First-principles data

When tetragonal TaVC$_{2}$ (P4/mmm, #123) is calculated with MACE-MPA-0 (machine-learned potential), the modulus of rigidity (Hill average) is 191.3 GPa, the polycrystalline Young's modulus (Hill) is 481.5 GPa, the elastic stiffness c11 is 585.9 GPa, the elastic stiffness c12 is 271.3 GPa, the elastic stiffness c13 is 146.0 GPa and the elastic stiffness c33 is 691.0 GPa.
We ran AM05 on TiTaMo4 (Amm2) (+0.8% uniaxial strain along [001]) and found that its density of states within about 0.2 eV of the Fermi energy is 0.651 states/eV per atom.
When orthorhombic barium monogermanide (Cmcm, #63) is calculated with PBE, the density of states within about 0.2 eV of the Fermi energy is 0.316 states/eV per atom, the ⟨v$_{F}$⟩ is 3.603 10⁵ m/s, the directionally averaged bare plasma frequency is 2.028 eV and the directionally averaged resistivity–mean free path product is 55.47 10⁻¹⁶ Ω m².
When cubic Mo$_{4}$GaSe$_{8}$ is calculated with r2SCAN, the maximum site-projected spin moment is 0.186 μ_B.
We ran PBE on TaNbC (P3m1) and found that its formation energy per atom is -0.61 eV atom⁻¹.
We ran PBEsol on α-PbO2-type tin dioxide and found that its ρ is 6.970 g/cm^3, its mean nearest-neighbour (NN) spacing is 2.043 Å, its unit-cell edge length a is 4.748 Å, its cell length b is 5.757 Å, its cell length c is 5.254 Å and its average Sn-site bond length (6 nearest neighbors) is 2.077 Å. Experimentally, SnO2 (Pbcn) has a = 4.714, b = 5.727, c = 5.214 Å (powder, X-ray diffraction, on the paper's own axes). Experimentally, SnO2 (tetragonal, hexagonal or orthorhombic) has a density of 6.95 g/cm³.
We ran PBE on ZrVS4 (Pc) (spins ferromagnetic) (remark: doubtful: it includes the strain energy of another functional's geometry) and found that its formation energy per atom is -0.99 eV atom⁻¹.
When WMoSe4 (Pmmn) (-1% uniaxial strain along [010]) is calculated with MACE-MPA-0+D3(BJ) (machine-learned potential), the lowest zone-centre optic mode frequency (negative when imaginary) is 22.42 1/cm.
We ran PBE on KCO2 (Pbam) (+1.5% shear strain between [010] and [001]) and found that its average electron effective mass is 1.47 m₀.
We ran PBE on cubic MoNiSi (F-43m, #216) and found that its magnetic moment is 0.52 μ_B/atom.
When CaAg (Cmcm) is calculated with r2SCAN, the cell volume per atom is 26.9 Å^3/atom. Experiment gives it a volume of 27.05 Å³/atom (diffraction).
We ran MACE-MPA-0 (machine-learned potential) on orthorhombic Ge$_{2}$InSb$_{3}$Se$_{8}$ (C222, #21) and found that its lowest zone-centre optic mode frequency (negative when imaginary) is -93.66 1/cm.
When tetragonal strontium diazenide (I4/mmm, #139) is calculated with rev-vdW-DF2 (remark: without LO-TO splitting), the ω$_{max}$(Γ) is 1496 1/cm.
We ran PBEsol on cubic BTO and found that its cell volume per atom is 12.6 Å^3/atom. In experiments on it, the volume is 12.89 Å³/atom (diffraction).
When hexagonal tungsten trisulfide (P6/mmm, #191) (4 GPa) is calculated with GFN1-xTB (tight binding), the cell volume per atom is 26.4 Å^3/atom.
When orthorhombic ordered Sn$_{0.375}$Ge$_{0.375}$Si$_{0.25}$ (Pmm2, #25) (-1% axial strain in the [010] direction) is calculated with GFN1-xTB (tight binding), the cell volume per atom is 26.7 Å^3/atom.